Simulation summary

Crystal  Space group  Case  measured  Theory  Remark  Result
L12 TiAl3  -  -  -  WC  -  mean density of states in a window of roughly ±0.2 eV centred on EF 0.593 states/eV per atom; average Fermi velocity 5.180 10⁵ m/s
InAl4As4P  R3m  -  -  hybrid DFT (HSE06)  -  theoretical energy band gap 1.52 eV
Be4SO3  Amm2  -  -  r2SCAN+D3(BJ)  without LO-TO splitting  maximum zone-center phonon frequency (no LO-TO splitting) 924 cm⁻¹
HgZn3Se3Te  Pmm2  -  -  PET-OMAD-S (machine-learned potential)  -  bulk modulus B 56 GPa
Sn2WMoSe8  P3m1  -  -  rVV10  -  mean density of states in a window of roughly ±0.4 eV centred on EF 0.315 states/eV per atom
GeSi5  Imm2  -  -  DFT (r2SCAN)  -  polycrystalline transverse sound velocity 4.845 km/s; Debye temperature ΘD from the average sound velocity 582.4 K
Li3RhO4  Cmmm  ε_biax = +1% in the (010) plane  -  hybrid DFT (HSE06)  -  maximum distance from Li to its first-shell neighbors 2.234 Å; out-of-plane strain normal to (010) -0.814 %
Pt3Ag  Cmmm  -  -  DFT (r2SCAN)  -  lattice constant a 5.597 Å; b 8.068 Å; unit-cell parameter c 2.765 Å; D_calc 18.44 g cm⁻³; mean nearest-neighbour (NN) spacing 2.765 Å; mean separation ⟨d⟩ between platinum and its 12 closest neighbors 2.805 Å
NaLiZrSe3  C2/m  +1.6% biaxial strain in the (001) plane, other dimensions held  -  hybrid DFT (HSE06)  -  theoretical energy band gap 2.01 eV
Mg4STe3  P3m1  -  -  PET-OMat-S (machine-learned potential)  -  elastic stiffness constant C44 10.45 GPa; isotropic Poisson ratio (VRH) 0.353; aggregate compressional wave velocity VP 3.957 km/s; polycrystalline transverse sound velocity 1.886 km/s; Debye temperature ΘD from the average sound velocity 200.2 K
Sr6SnGeNF  F-43m  -  -  DFT (r2SCAN)  -  formation energy -1.28 eV/atom
Hg2SnGeAs4  I-4  -  -  DFT (PBEsol)  -  bulk modulus B 58 GPa
SnGeTe2  Cm  -  -  DFT (PBEsol)  -  average volume per atom 28.4 Å^3/atom
HfNbMo2C4  Cmmm  -  -  TM  -  average volume per atom 10.9 Å^3/atom
PbZrO3  R-3c  -  -  GW (G0W0@HSE06)  -  theoretical energy band gap 3.85 eV
BaSrCuO2Se  I4/mmm  ε_biax = +0.5% in the (001) plane  -  DFT (PBEsol)  -  mean density of states in a window of roughly ±0.4 eV centred on EF 0.358 states/eV per atom; strain energy Es 0.632 meV/atom; average in-plane stress (tensile positive) 1.005 GPa
C15 TaV2  Fd-3m  ε = -3% along [110], all other strain components zero  -  HISS  -  mean density of states in a window of roughly ±0.2 eV centred on EF 0.923 states/eV per atom; strain energy Es 10.11 meV/atom; σ_uniaxial (tensile > 0) -8.278 GPa
HfTiNS  P-3m1  -  -  MACE-MPA-0 (machine-learned potential)  -  bulk modulus B 165 GPa
CsCuAlF6  C2  on the lattice of CsAgAlF6  -  DFT (r2SCAN)  -  min. optical phonon freq. at Γ (imag. as negative) 51.30 cm⁻¹
HfZrMoCu  P4mm  -  -  DFT (r2SCAN)  -  in-plane ρ0 × λ (⊥ c) 8.884 10⁻¹⁶ Ω m²; c-axis resistivity–mean free path product 10.51 10⁻¹⁶ Ω m²
GeSb2Se2Te2  R-3m  ε_biax = -1% in the (10-10) plane  -  DFT (PBEsol)  -  average volume per atom 26.0 Å^3/atom
Sn3O4  P2_1/c  -  Sn3O4 (P21/c): band gap = 2.46 eV (powder, nanostructure, UV-vis diffuse reflectance)  hybrid DFT (HSE06)  -  theoretical energy band gap 2.49 eV
HfSe2  R-3m  under 4 GPa  HfSe2 (1T, P-3m1) at ambient pressure: smallest direct gap = 2.02 eV (reflectivity)  sX-LDA  -  theoretical lowest direct band-gap energy E_dir 1.596 eV
FeRuRhGe  F-43m  -  -  DFT (r2SCAN)  -  min. optical phonon freq. at Γ (imag. as negative) 190.7 cm⁻¹
Hf2CrN3  Immm  ε_biax = -1.5% in the (001) plane  -  MACE-MPA-0 (machine-learned potential)  -  min. optical phonon freq. at Γ (imag. as negative) 110.7 cm⁻¹
Ti6PtAl  Pm-3  -  -  hybrid DFT (HSE06)  without LO-TO splitting  maximum zone-center phonon frequency (no LO-TO splitting) 345 cm⁻¹
BaRaZrSnO6  F-43m  -  -  DFT (LDA)  -  formation energy -3.10 eV/atom
TiWSi2O8  Imm2  -  -  DFT (r2SCAN)  -  maximum phonon frequency at Γ (simulation cell) 901.6 cm⁻¹; largest single-site spin moment (m_max) 0.602 μ_B
Fe2Ni3Ag  P4/mmm  -  -  DFT (PBEsol)  -  average volume per atom 11.7 Å^3/atom
Fe6InPb5  Imm2  -  -  SOGGA11  -  average volume per atom 20.2 Å^3/atom
TaNi5  F-43m  -  -  DFT (PBEsol)  -  mean density of states in a window of roughly ±0.2 eV centred on EF 0.741 states/eV per atom; shear modulus (VRH average) 119.4 GPa; modulus of elasticity (Hill average) 308.6 GPa; elastic stiffness constant C11 390.7 GPa; elastic stiffness constant C12 176.0 GPa; elastic stiffness constant C44 128.2 GPa
KNO3  R32  -  KNO3 (R3m): volume = 15.04 Å³/atom (123 K, diffraction)  hybrid DFT (HSE06)  -  average volume per atom 17.8 Å^3/atom